## titanium osmium phosphide (TiOsP) [P-62m], (10-10) biaxial strain, ε∥ = -3%, ε⊥ = 0
r²SCAN results
avg. NN distance rNN: 2.401 Å
d_min(Os–first shell): 2.316 Å
distance from osmium to the furthest atom in its first coordination sphere: 2.895 Å

## Au-Zn compound AuZn2 [I4/mmm]
GGA-PBEsol results
cell volume per atom: 15 A^3/atom

## ZnCdSi2O6 [Cm], (010) biaxial strain, ε∥ = +1.5%, ε⊥ = 0
PBE+D3 results
electron effective mass: 0.29 m₀

## tin lead silicide (SnPbSi6) [P-42m]
SevenNet-l3i5 (machine-learned potential) results
stiffness matrix element C44: 28.60 GPa
νH: 0.296
longitudinal sound speed in the polycrystalline material: 4.724 km s⁻¹
vt (polycrystal): 2.541 km s⁻¹
Debye temperature derived from elastic moduli: 288.6 K

## Ca3SbN [Pm-3m], +2% uniaxial strain along [110]
HSE06@PBE results
theoretical VBM–CBM gap: 1.3 eV

## MnSiCO [Cm], +0.75% equibiaxial strain in (001)
GGA-PBE results
direction-averaged hole mass mh (harmonic mean): 1.220 m₀
maximum local spin moment: 4.078 μ_B
strain energy: 1.212 meV atom⁻¹
mean in-plane stress (negative in compression): 2.445 GPa

## Ta-Co-Ag compound Ta4Co7Ag [C2/m]
revPBE results
near-Fermi-level density of states (DOS, window half-width ≈ 0.4 eV): 1.447 states/eV per atom

## AlGaBi2 [P-4m2]
GGA-PBEsol results
near-Fermi-level density of states (DOS, window half-width ≈ 0.2 eV): 0.304 states/eV per atom

## lithium calcium nitride (LiCaN) [Pnma]
GGA-PBEsol results
distance from lithium to the furthest atom in its first coordination sphere: 2.150 Å

## Cu-Co-Ni compound CuCoNi [I4mm]
GGA-PBEsol results
enthalpy of formation: 0.1 eV atom⁻¹

## scandium tin oxide (Sc2SnO5) [Pnma]
SevenNet-l3i5 (machine-learned potential) results
enthalpy of formation: -2.7 eV atom⁻¹

## strontium barium zirconium oxide (SrBaZr2O6) [P4/mmm]
GGA-PBEsol results
a-axis lattice constant: 4.162 Å
length of lattice vector c: 8.322 Å
ρ_calc: 5.798 g/cm3
avg. NN distance rNN: 2.244 Å
d_min(Sr–first shell): 2.903 Å
distance from strontium to the furthest atom in its first coordination sphere: 2.943 Å

## ReO3-type tungsten trioxide
GGA-PBE results
ρ_calc: 6.873 g/cm3
avg. NN distance rNN: 1.913 Å
a-axis lattice constant: 3.826 Å
shortest W–X distance (X any atom): 1.913 Å
experimental value: a = 3.772 Å (powder); WO3 (monoclinic, P21/c): density = 7.2 g/cm³

## Rh-Au-Cu-Zn compound RhAuCu2Zn4 [Pmmm]
SevenNet-l3i5 (machine-learned potential) results
shear modulus (VRH average): 27.92 GPa
Hill-averaged Young's modulus: 78.17 GPa

## hexagonal cadmium telluride [P63mc]
DFT-LDA results
cell volume per atom: 33 A^3/atom
experimental value: CdTe (F-43m): volume = 34.01 Å³/atom (diffraction)

## ordered Mg0.5Zn0.5Br2, 2D sheet
DFT-LDA results
enthalpy of formation: -1.4 eV atom⁻¹

## indium aluminum oxide (InAlO3) [R-3c]
PBE0 results
theoretical VBM–CBM gap: 4.5 eV

## Y2TaNbO8 [P2], at 12 GPa
GGA-PBEsol results
remark: doubtful: the k-points may have missed a band edge, or a crossing of bands
electron effective mass: 2.84 m₀

## strontium lead titanium oxide (SrPbTi2O6) [P4/mmm], -2.4% equibiaxial strain in (001)
RPBE results
remark: doubtful
direction-averaged hole mass mh (harmonic mean): 0.804 m₀

## Ru-Co-Al compound RuCoAl2 [P4/mmm]
GGA-PBE results
enthalpy of formation: -0.6 eV atom⁻¹

## MgScS2I [I-4m2]
GGA-PBEsol results
cell volume per atom: 26 A^3/atom

## TiSnS4 [P-3m1], -1.6% biaxial strain in the (0001) plane
SevenNet-0+D3(BJ) (machine-learned potential) results
remark: without LO-TO splitting
ω_max(Γ): 355 1/cm

## lithium zinc phosphide [F-43m], +1% equibiaxial strain in (001)
GW (G0W0@PBE) results
theoretical minimum vertical band gap: 2.085 eV

## BiSbTe3, 2D sheet
revPBE+D3(BJ) results
ionization potential: 4.8 eV

## beta-magnesium arsenide
PET-OMat-S (machine-learned potential) results
bulk modulus B: 53 GPa

## potassium magnesium antimonide (KMgSb) [P4/nmm], -4.5% equibiaxial strain in (110)
DFT-LDA results
cell volume per atom: 28 A^3/atom
experimental value: unstrained KMgSb (P4/nmm): volume = 31.65 Å³/atom (diffraction)

## Al2AsSb [P-4m2]
r²SCAN+D3(BJ) results
lowest Γ-point phonon frequency excluding acoustic modes (imaginary reported as negative): 85.71 1/cm

## CdCl2-type nickel chloride, +1% equibiaxial strain in (0001)
rev-vdW-DF2 results
remark: without LO-TO splitting
ω_max(Γ): 259 1/cm

## buetschliite (K2CaC2O6), +4.5% uniaxial deformation along [1-100], cell otherwise fixed
GGA-PBEsol results
remark: doubtful
direction-averaged hole mass mh (harmonic mean): 2.416 m₀

## KCdWNbO6 [F-43m]
TPSS results
cell volume per atom: 13 A^3/atom

## ordered Sr0.5Ca0.5F2 [Imma]
DFT-LDA results
cell volume per atom: 14 A^3/atom

## strontium calcium tungsten oxide (Sr2CaWO6) [Fm-3m], under 8 GPa pressure
HSE06@PBE results
theoretical VBM–CBM gap: 4.7 eV
experimental value: Sr2CaWO6 (double perovskite, P21/c) at ambient pressure: band gap = 3.51 eV (powder, optical gap quoted from earlier work)